B1 yttrium nitride, +0.8% (110) biaxial strain; MACE-MPA-0+D3(BJ) (machine-learned potential); volume 14.7 Å³ per atom [expt.: unstrained YN (Fm-3m): volume 14.65 Å³/atom (diffraction)]
monoclinic NiAgRu6 [P2/m]; GGA-PBEsol; elastic Debye temperature 490.1 K
monoclinic Cd4Mg3ZnS2Te6 [Cm], [010], [100] shear strain component = +4.5%; r²SCAN; mean distance to the nearest neighbour 2.669 Å; shortest distance from Mg to its first shell of neighbours 2.606 Å; longest distance from Mg to its first shell of neighbours 2.826 Å
tetragonal Ca2Ni4AgBi3 [P-4m2]; GGA-PBEsol (remark: without LO-TO splitting); top optical phonon 223 cm⁻¹
Hf2ZrTiN4 [C2/m], -2% uniaxial strain along [100]; GGA-PBEsol; density of states within about 0.2 eV of the Fermi level 0.357 states/eV per atom; energy relative to the unstrained cell 5.244 meV/atom; uniaxial stress, positive in tension -7.185 GPa
tetragonal NbMnGa [I4mm]; RPA@PBEsol (remark: doubtful: it includes the strain energy of another functional's geometry); energy of formation -0.15 eV per atom
Li3NbO4 [C2/m]; MACE-MPA-0+D3(BJ) (machine-learned potential); shear modulus (Hill average) 58.45 GPa; Young's modulus (Hill average) 149.0 GPa; Poisson's ratio (Hill average) 0.275; longitudinal speed of sound in a polycrystal 6.910 km/s; transverse speed of sound in a polycrystal 3.853 km/s; elastic Debye temperature 605.8 K
triclinic indium tantalate [P1]; HSE; computed band gap 4.58 eV
tetragonal beta-bismuth oxide; r²SCAN; lattice constant a 7.851 Å; lattice constant c 5.625 Å; density 8.926 g/cm³; mean distance to the nearest neighbour 2.120 Å; shortest distance from O to its first shell of neighbours 2.114 Å; longest distance from O to its first shell of neighbours 2.384 Å [expt.: a = 7.743, c = 5.631 Å (β), density 9.17 g/cm³ (β, metastable phase)]
hexagonal SrAg3Al2 [P6/mmm], -3% uniaxial deformation along [0001]; r²SCAN; density of states within about 0.2 eV of the Fermi level 0.476 states/eV per atom; uniaxial stress, positive in tension -1.759 GPa
Cu6PbO8 [Fm-3m], at 6 GPa; r²SCAN; volume 12.7 Å³ per atom
orthorhombic Mo5Cr3 [Cmmm]; LDA; computed band gap 0.00 eV